First-principles data

Crystal  Space group  System  Method  Remark  Result  experiment
SrFe2As2  I4/mmm  -  DFT (PBE)  doubtful  density of states within about 0.4 eV of the Fermi level 0.774 states/eV per atom  -
Mg1 O3 Zn2  P3m1, no. 156  neutral oxygen vacancy (V_O) (site 5 of 6), 36-atom cell, chemical potentials of the pure elements  DFT (PBEsol)  -  defect formation energy 3.85 eV  -
Ga1 Se1  -  neutral gallium vacancy (V_Ga) in a sheet, periodic cell with 64 atoms  DFT-LDA  doubtful  ionization energy 5.87 eV  -
calcite-type AlBO3  R-3c, no. 167  -  r2SCAN meta-GGA  -  lattice constant a 4.465 Å; lattice constant c 13.73 Å  a = 4.464, c = 13.745 Å (X-ray diffraction at ambient conditions)
As1 Ba1 Li2 Mg1 O8 P1  P3, no. 143  mercury-for-lithium substitution (Hg_Li) (site 1 of 2), doped with 25% mercury  DFT (PBEsol)  -  lattice constant a 5.222 Å; lattice constant c 7.233 Å; mean distance from the doped site to its 4 nearest neighbours 2.546 Å; change in volume per atom 5.313 %  -
Fe1 Nb4 Se8  C2/m, no. 12  ultrathin sheet, N = 2 layers  DFT-LDA  doubtful  density of states within about 0.2 eV of the Fermi level 0.474 states/eV per atom  -
Fe1 S2  -  slab model of the (001) surface, with a thickness of about 8 Å  DFT (PBEsol)  -  ionization energy 4.94 eV  -
Ir1 O4 Ru1  Cmmm, no. 65  (010) face, 6.3 Å slab  DFT (PBEsol)  -  work function 5.93 eV  -
Cd1 Cl2  R-3m, no. 166  ultrathin sheet, 1L nanosheet  DFT-LDA  -  ionization energy 8.16 eV  -
As1 Ge1  I4mm, no. 107  neutral native germanium interstitial (Ge_i), As-rich environment, 32 atoms per supercell  DFT (PBEsol)  doubtful: it includes the strain energy of another functional's geometry  defect formation energy 1.54 eV  -
Bi-I  -  (10-11) face, 18.9 Å slab  DFT (PBE)  -  mean distance to the nearest neighbour 3.126 Å; distance between the film's outermost nuclei 17.20 Å; shortest distance between two atoms 3.125 Å  -
NaMnSb  P4/nmm  -  HSE06 hybrid DFT  -  calculated widest gap near the Fermi level 1.281 eV; calculated gap between filled and empty levels 1.281 eV; largest spin moment on one atom 4.219 μB  ordered moment 4.08 μB (PbFCl type, for Mn, extrapolated to 0 K)
Bi1 I1 O2 Sr1  Cmcm, no. 63  (100) face, 5.9 Å slab  HSEsol  -  electron affinity 3.52 eV  -
TiO2 (anatase)  -  (100) face, 5.7 Å slab  optB88-vdW  -  electron affinity 5.08 eV  TiO2 (anatase, I41/amd): electron affinity 3.9 eV
Ag1 Se1 Sn1 Te1  R3m, no. 160  -  MACE-MPA-0 (machine-learned potential)  -  shear modulus (Hill average) 16.42 GPa; Young's modulus (Hill average) 44.23 GPa; elastic constant C11 73.30 GPa; elastic constant C12 36.50 GPa; elastic constant C13 37.12 GPa; elastic constant C33 64.74 GPa  -
CoNiCuAl3  Amm2  -  r2SCAN meta-GGA  -  volume 11.9 Å³/atom  -
Ga1 In1 Se2  P-3m1, no. 164  zinc-for-gallium substitution (Zn_Ga), -1.2% biaxial strain in the (0001) plane, 1/8 doping  PBE+D3(BJ)  doubtful  substitution energy 0.58 eV  -
Hf1 Se4 Ta1  P2/m, no. 10  ultrathin sheet, 1L nanosheet  rev-vdW-DF2  -  cleavage energy 0.41 J/m2  -
alpha-Ti  -  (0001) face, 6.9 Å slab  DFT (PBEsol)  -  mean distance to the nearest neighbour 2.760 Å; distance between the film's outermost nuclei 4.390 Å; shortest distance between two atoms 2.760 Å  -
As1 Br4 P3 Pd4  P1, no. 1  -  DFT (PBE)  doubtful: the cell and its end members may not have kept one structure  energy of mixing from PdPBr and PdAsBr in the P212121 structure -3.106 meV/atom  -
Mg3 N8 Si4 Zn1  P1, no. 1  -  PBE+D3(BJ)  doubtful: it includes the strain energy of another functional's geometry  energy of mixing from MgSiN2 and ZnSiN2 in the Pna21 structure -1.548 meV/atom  -
Mg4 S2 Se1 Te1  Cmmm, no. 65  neutral sulfur vacancy (V_S), periodic cell with 32 atoms  B3LYP  -  calculated widest gap near the Fermi level 1.100 eV; calculated gap between filled and empty levels 0.800 eV  -
Ga1 Li2 Rh1  F-43m, no. 216  neutral gallium vacancy (V_Ga), 32-atom cell, chemical potentials of the pure elements  SCAN  doubtful: it includes the strain energy of another functional's geometry  defect formation energy 3.04 eV  -
C2 Ta1 V1  P4/mmm, no. 123  -  r2SCAN meta-GGA  -  elastic Debye temperature 713.4 K  -